First-principles data

| Compound | Symmetry | Case | experimental value | Theory | Remark | Result |
|---|---|---|---|---|---|---|
| O6Ta2V | P-31m, no. 162 | neutral interstitial vanadium, 27-atom simulation cell | - | M05 | - | computed widest gap near the Fermi level 1.652 eV; computed gap between filled and empty levels 1.652 eV; net spin moment of the cell 10 μB; largest spin moment on one atom 2.466 μB |
| Pb6S3Se2Te | P-3m1 | - | - | hybrid DFT (HSE06) | - | computed widest gap near the Fermi level 0.794 eV; computed gap between filled and empty levels 0.794 eV |
| MgZrNb2O8 | P2 | - | - | r²SCAN+D3(BJ) | - | computed widest gap near the Fermi level 3.905 eV; computed gap between filled and empty levels 3.905 eV |
| β-F6Li3V | - | neutral F-site vacancy (site 1 of 9), 60-atom simulation cell | - | DFT (r2SCAN) | - | computed widest gap near the Fermi level 1.261 eV; computed gap between filled and empty levels 0.000 eV |
| YScO3 | Pnma | - | YScO3 (amorphous): band gap = 6.0 eV (film) | hybrid DFT (HSE06) | - | computed widest gap near the Fermi level 6.369 eV; computed gap between filled and empty levels 6.369 eV |
| Ca3F2Sn | Cmcm, no. 63 | - | - | PBEsol+D3 | - | computed widest gap near the Fermi level 0.999 eV; computed gap between filled and empty levels 0.999 eV |
| 2H-GaS | - | Sb-for-Ga substitution, 1 out of 16 | undoped GaS (P63/mmc): band gap = 2.4 eV (approximate) | GW (G₀W₀@r²SCAN) | - | computed widest gap near the Fermi level 1.599 eV; computed gap between filled and empty levels 1.599 eV |
| HfO4Sn | Cmmm, no. 65 | Sb-for-Sn substitution, 1 out of 8 | - | hybrid DFT (HSE06) | - | computed widest gap near the Fermi level 3.245 eV; computed gap between filled and empty levels 0.000 eV |
| MgO4SnZn2 | Cm, no. 8 | neutral Zn-site vacancy (site 2 of 2), 32-atom simulation cell | - | hybrid DFT (HSE06) | - | computed widest gap near the Fermi level 2.725 eV; computed gap between filled and empty levels 2.725 eV |
| CoCuF6 | C2/m, no. 12 | - | - | HISS | doubtful: the run may have ended in a false, metastable or unconverged electronic or spin state | computed widest gap near the Fermi level 3.434 eV; computed gap between filled and empty levels 3.434 eV |
| GaIn2N5Sc2 | Immm, no. 71 | neutral N-site vacancy (next to 4 In and 2 Sc), 30-atom simulation cell | - | DFT (PBEsol) | - | computed widest gap near the Fermi level 0.841 eV; computed gap between filled and empty levels 0.000 eV |
| C3GeSi3Sn | C2, no. 5 | - | - | HSEsol | - | computed widest gap near the Fermi level 0.838 eV; computed gap between filled and empty levels 0.838 eV |
| I6K2Pt | P4/mnc, no. 128 | - | optical gap = 1.36 eV (powder) | hybrid DFT (HSE06) | - | computed widest gap near the Fermi level 1.512 eV; computed gap between filled and empty levels 1.512 eV |
| As3Ga8P5 | P3m1, no. 156 | Zn-for-Ga substitution (site 2 of 8), 1 out of 24 | - | hybrid DFT (HSE06) | - | computed widest gap near the Fermi level 1.683 eV; computed gap between filled and empty levels 0.000 eV |
| Ge6SSe3Te2 | P3m1 | I substituting for Te (site 2 of 2), 1 in 6 | - | hybrid DFT (HSE06) | - | computed widest gap near the Fermi level 0.662 eV; computed gap between filled and empty levels 0.000 eV |
| Ca2SnO4 | Pbam | Re substituting for Sn, 1 in 4 | undoped Ca2SnO4 (Pbam): band gap = 5.05 eV | DFT (PBEsol) | - | computed widest gap near the Fermi level 1.622 eV; computed gap between filled and empty levels 0.000 eV |
| ecandrewsite (O3TiZn) | - | Na-for-Zn substitution, 1 out of 8 | undoped O3TiZn (R-3): band gap = 3.1 eV | hybrid DFT (HSE06) | - | computed widest gap near the Fermi level 4.777 eV |
| AlAs5Ga5Sb | Pm, no. 6 | neutral interstitial Ga, 24-atom simulation cell | - | DFT (r2SCAN) | - | computed widest gap near the Fermi level 0.361 eV; computed gap between filled and empty levels 0.000 eV |
| FeLa2LiO6 | R-3, no. 148 | Ru-for-Fe substitution, 1 out of 4 | - | hybrid DFT (HSE06) | not the ground state | computed widest gap near the Fermi level 2.361 eV; computed gap between filled and empty levels 2.361 eV; net spin moment of the cell 12 μB; largest spin moment on one atom 2.724 μB |
| AgCl5Na4 | C2/m, no. 12 | - | - | hybrid DFT (HSE06) | - | computed widest gap near the Fermi level 4.543 eV; computed gap between filled and empty levels 4.543 eV |
| O6ScY3 | R-3, no. 148 | Mn-for-Sc substitution (site 2 of 2), 1 out of 4 | - | DFT (r2SCAN) | doubtful: two programs disagree under PBEsol | computed widest gap near the Fermi level 1.229 eV; computed gap between filled and empty levels 0.882 eV |
| Cu2ZnSnS4 | I-42m | - | - | r²SCAN-L | doubtful | computed widest gap near the Fermi level 0.284 eV |
| ScVO4 | C2/c | - | ScVO4 (I41/amd): optical gap = 3.49 eV (77 K, lowest band of the luminescence excitation spectrum) | B1WC | - | computed widest gap near the Fermi level 3.945 eV; computed gap between filled and empty levels 3.945 eV |
| ZrTi3O8 | P-4m2 | neutral Ti vacancy (site 1 of 2), 48-atom cell | - | optPBE-vdW | - | computed widest gap near the Fermi level 1.743 eV; computed gap between filled and empty levels 0.000 eV |